DFT (PBE) predicts that monoclinic LiCu3Al4O8 (C2, #5) (remark: doubtful) has a directional harmonic mean hole mass ⟨1/mh*⟩⁻¹ of 6.005 m_0. GFN1-xTB (tight binding) predicts that orthorhombic ordered W0.75Mo0.25Se2 (Imm2, #44) (+3% uniaxial strain along [001]) has a calculated minimum vertical band gap of 1.261 eV. DFT (PBE) predicts that Pd3Fe (Pm-3m) (on the lattice of Ni3Fe) has a mean NN distance of 2.507 Å and a mean bond length between the Pd site and its 12 nearest neighbours of 2.507 Å. DFT (PBE) gives trigonal ZnSiSb2 (P3m1, #156) a volume per atom of 28.6 Å³/atom. DFT-LDA gives W2SSe3 (P2/m) a calculated minimum vertical band gap of 1.095 eV. DFT (PBE) predicts that hexagonal InGaO3 (P6_3/mmc, #194) has a ρ of 6.450 g cm⁻³, a mean NN distance of 2.015 Å, a lattice parameter a of 3.365 Å, a unit-cell parameter c of 12.21 Å and a mean radius of the first coordination shell around the oxygen site of 2.100 Å. As measured, it has a = 3.31, c = 12.039 Å (database record of J. Inorg. Nucl. Chem. 30). DFT (PBEsol) predicts that orthorhombic Pb3F5I (Cmc2_1, #36) has a volume per atom of 19.7 Å³/atom. DFT-LDA predicts that trigonal CaMn2Sb2 (P-3m1, #164) has a magnetization M of 0.00 Bohr magnetons per atom. DFT (PBE) predicts that β-Ti has a N(E) within ~0.2 eV of EF of 2.302 states/eV per atom and an average Fermi velocity of 2.944 10⁵ m/s. DFT (PBE) predicts that hexagonal Hf2S (P6_3/mmc, #194) (at 4 GPa) (remark: doubtful: the average over energy may be far from the value at the Fermi level itself, and can even change the other way) has a N(E) within ~0.2 eV of EF of 0.399 states/eV per atom. DFT (PBEsol) predicts that trigonal MgCuNF (P3m1, #156) has a lowest optical phonon frequency at Γ (imaginary shown as negative) of -122.9 cm⁻¹. DFT (PBE) predicts that rhombohedral CoCu3SnP10 (R3m, #160) has a calculated Eg sampled on the k-grid (possibly larger than the full-zone gap, set to 0 when less than 0.1 eV) of 0.00 eV. r2SCAN meta-GGA predicts that Cd2GeSiO6 (R3) (+2.4% uniaxial strain along [0001]) has a static εr of 12.9. MACE-MPA-0 (machine-learned potential) gives spinel CoCr2O4 (-1.6% biaxial strain in the (001) plane) an E_strain of 3.901 meV per atom and an average in-plane normal stress (+ tensile, − compressive) of -3.667 GPa. r2SCAN meta-GGA gives monoclinic ordered Hf0.25Zr0.75O2 (C2/m, #12) (at 16 GPa) (remark: doubtful) a directional harmonic mean hole mass ⟨1/mh*⟩⁻¹ of 0.698 m_0. r2SCAN meta-GGA gives cubic LaBe (Pm-3m, #221) a volume per atom of 23.6 Å³/atom. DFT (PBEsol) gives hexagonal LiO (P6_3/mmc, #194) (-0.75% biaxial strain in the (0001) plane) (remark: doubtful) a directional harmonic mean hole mass ⟨1/mh*⟩⁻¹ of 2.883 m_0. DFT (PBEsol) predicts that ZrMoN2 (P-6m2) has a volume per atom of 10.8 Å³/atom. HSE06@PBE predicts that orthorhombic In2SiO5 (Pnma, #62) has a calculated minimum vertical band gap of 3.784 eV. r2SCAN meta-GGA gives tetragonal Rb3NbO8 (I-42m, #121) (-0.5% biaxial strain in the (100) plane) a unit-cell parameter c of 7.931 Å, a ρ of 3.975 g cm⁻³, a mean NN distance of 1.867 Å, a shortest O–neighbor distance in the first coordination shell of 1.496 Å and a longest center-to-vertex distance in the O coordination polyhedron of 1.496 Å. Experimentally, unstrained Rb3NbO8 (I-42m) has a = 7.061, c = 8.063 Å (single crystal, single-crystal X-ray diffraction). DFT (PBEsol) predicts that Y2O3 (P42/mcm) (on the lattice of Bi2O3) has a calculated minimum vertical band gap of 0.518 eV. In the lab, unstrained Y2O3 (cubic, Ia-3) shows a band gap of 5.6 eV. PET-OMat-S (machine-learned potential) gives orthorhombic Zn4SSe2Te (Ama2, #40) a volume per atom of 24.1 Å³/atom. CHGNet 0.3.0 (machine-learned potential) gives orthorhombic ordered Zr0.5Ti0.5Si (Pmc2_1, #26) (+2% uniaxial strain along [100], other dimensions held) an E_strain of 3.427 meV per atom and a σ_uniaxial (tensile > 0) of 3.389 GPa. DFT (PBE) gives orthorhombic ordered MnSe0.75Te0.25 (Pmm2, #25) (-2.4% uniaxial strain along [100]) a calculated E_gap of 0.00 eV.